Calculated properties

| Crystal | Space group | experiment | Method | Remark | Result |
|---|---|---|---|---|---|
| tetragonal Zr<sub>2</sub>N | I4<sub>1</sub>/amd | - | r²SCAN | - | mean Bader charge (Zr) 1.04 e; mean Bader charge (N) -2.09 e |
| monoclinic AgGaOS | P2<sub>1</sub>/c | - | r²SCAN | - | electrons per atom (filled shells, Ag 4d) 9.8; band centre from the valence band top (filled shells, Ag 4d) -3.43 eV; electrons per atom (filled shells, Ga 4s) 0.7; band centre from the valence band top (filled shells, Ga 4s) -7.33 eV; electrons per atom (filled shells, Ga 4p) 0.8; band centre from the valence band top (filled shells, Ga 4p) -4.41 eV |
| monoclinic CaAl<sub>2</sub>SiO<sub>6</sub> | C2 | - | HSE | - | theoretical least direct gap 6.57 eV; theoretical band gap with spin-orbit coupling 6.53 eV |
| LiBa3Re2O9 | P-3m1 | - | r²SCAN | - | states at the Fermi level 0.13 per eV per atom |
| Sr3Ca2Mg4 | P-3m1 | - | r²SCAN | - | volume 36.4 Å³ per atom |
| monoclinic (C<sub>2</sub>H<sub>10</sub>N<sub>2</sub>)Br<sub>2</sub> | C2/m | - | r²SCAN+rVV10 | - | elastic constant (C46) -1.0 GPa |
| hexagonal Ti<sub>4</sub>AuSnC<sub>2</sub> | P-6m2 | - | r²SCAN | - | nearest neighbours (Ti–C) 2.13 Å; nearest neighbours (Ti–Au) 2.86 Å; nearest neighbours (Ti–Sn) 2.95 Å |
| orthorhombic La<sub>3</sub>PdSi<sub>3</sub> | Imm2 | - | r²SCAN | - | field gradient Vzz (Pd) 19.5 ×10²¹ V/m²; field gradient's asymmetry (Pd) 0.02; quadrupole coupling size (Pd) 311 MHz; highest NQR line (Pd) 93.3 MHz |
| Zr<sub>2</sub>GeC MAX phase | - | - | r²SCAN | - | band centre from the Fermi level (filled shells, C 2p) -3.32 eV |
| Sc6Ga5Al | Immm | - | r²SCAN | - | absorption of a small sphere in water (400 to 700 nm) 13 μm²/μm³; absorption of a small sphere in water (700 to 1350 nm) 3.2 μm²/μm³ |
| monoclinic Zr<sub>2</sub>Ru<sub>4</sub>Ga<sub>3</sub> | C2/m | - | r²SCAN | metallic, and in good metals electrons carry most of the heat | bulk over shear modulus 3.30; longitudinal sound speed 5.28 km/s; transverse sound speed 2.45 km/s; mean sound speed 2.76 km/s; Debye temperature 330 K; minimum lattice thermal conductivity 0.91 W/(m K) |
| Ca2CrVO6 | P21/c | - | r²SCAN+U | - | electron mass (along b) 0.72 m_e; electron mass (along a) 0.89 m_e |
| AgPbBiCl6 | P-31c | - | r²SCAN+rVV10 shifted to the HSE06 gap | - | refractive index at 589 nm (across c) 2.17; refractive index at 589 nm (along c) 2.15 |
| monoclinic K<sub>3</sub>La<sub>2</sub>AcTe<sub>6</sub> | C2/m | - | r²SCAN+rVV10 | - | theoretical least direct gap with spin-orbit coupling 2.16 eV |
| TlMnScBr6 | P-31c | - | r²SCAN+U+rVV10 | - | hole mass (in the ab plane) 1.7 m_e; hole mass (along c) 2.2 m_e |
| orthorhombic ZrNbMo | Imma | - | r²SCAN | - | mean Bader basin volume (Zr) 16.0 Å³; mean Bader basin volume (Nb) 19.4 Å³; mean Bader basin volume (Mo) 22.1 Å³ |
| CaRuGa5 | P4/mmm | - | r²SCAN | - | absorption of a small sphere in water (400 to 700 nm) 13 μm²/μm³; absorption of a small sphere in water (700 to 1350 nm) 4.5 μm²/μm³ |
| orthorhombic CuGe<sub>3</sub>As<sub>4</sub> | Pmn2<sub>1</sub> | - | r²SCAN | - | mean Bader charge (Cu) 0.23 e; mean Bader charge (Ge) 0.45 e; mean Bader charge (As) -0.40 e |
| CuIn5S8 | P-42m | - | r²SCAN | - | field gradient Vzz (Cu) -1.32 ×10²¹ V/m²; field gradient's asymmetry (Cu) 0.00; quadrupole coupling size (Cu) 7.04 MHz; highest NQR line (Cu) 3.52 MHz |
| Ti6NbMn2 | C2/m | - | r²SCAN | - | electrons per atom (filled shells, Ti 3d) 2.9; band centre from the Fermi level (filled shells, Ti 3d) -1.47 eV; electrons per atom (filled shells, Nb 4d) 4.4; band centre from the Fermi level (filled shells, Nb 4d) -2.11 eV; electrons per atom (filled shells, Mn 3d) 6.0; band centre from the Fermi level (filled shells, Mn 3d) -1.57 eV |
| Ti2VAl3 | Cmmm | - | r²SCAN | - | states at the Fermi level per eV per atom of its element (Ti 3d) 0.66; states at the Fermi level per eV per atom of its element (V 3d) 0.79; states at the Fermi level per eV per atom of its element (Al 3p) 0.16 |
| monoclinic calcium thiosilicate (Ca<sub>2</sub>SiS<sub>4</sub>) | P2<sub>1</sub> | - | r²SCAN | - | distance to the next valence band 0.01 eV |
| Ti3Co2In | P4/mmm | - | r²SCAN | - | interband ε2 (0.5 eV) 104; interband ε2 (0.75 eV) 62; interband ε2 (1 eV) 29; interband ε2 (1.25 eV) 19; interband ε2 (1.5 eV) 18; interband ε2 (2 eV) 19 |
| Ba8Bi4O17 | P1 | - | r²SCAN | - | elastic constant (C44) 30.7 GPa; elastic constant (C55) 29.6 GPa; elastic constant (C66) 35.2 GPa; elastic constant (C14) -3.2 GPa; elastic constant (C15) -0.6 GPa; elastic constant (C16) -1.1 GPa |
| tetragonal LiCuIn<sub>2</sub>Se<sub>4</sub> | I-4 | LiCuIn2Se4 (alloy, I-42d): band gap 1.5 eV | HSE | - | theoretical least direct gap 1.56 eV; theoretical band gap with spin-orbit coupling 1.51 eV |
| tetragonal EuPdAl<sub>4</sub>Si<sub>2</sub> | P4/mmm | - | r²SCAN | - | interband ε2 (3 eV) 19; interband ε2 (5 eV) 8.5 |
| orthorhombic LaIn<sub>2</sub>Bi<sub>3</sub> | Cmmm | - | r²SCAN+rVV10 | - | states at Fermi level with spin-orbit coupling 0.42 per eV per atom |
| triclinic Cu<sub>5</sub>Ga<sub>4</sub> | P-1 | - | r²SCAN | - | absorption of a small sphere in water (400 to 700 nm) 14 μm²/μm³; absorption of a small sphere in water (700 to 1350 nm) 2.1 μm²/μm³ |
| trigonal TlCaPuBr<sub>6</sub> | P-31c | - | r²SCAN+U | - | volume 38.2 Å³ per atom |
| K5US5 | C2/m | - | HSE | - | theoretical least direct gap 2.61 eV |
| orthorhombic Rb<sub>2</sub>MgTe<sub>2</sub> | Ibam | - | r²SCAN+rVV10 | - | energy above hull 0.0 meV/atom; cohesive energy 2.94 eV/atom; density 3.73 g/cm³; formation energy with spin-orbit coupling -1.239 eV/atom |
| tetragonal Ni<sub>4</sub>Rh<sub>4</sub>Pt | I4/mmm | - | r²SCAN | - | energy of formation 0.00 eV per atom |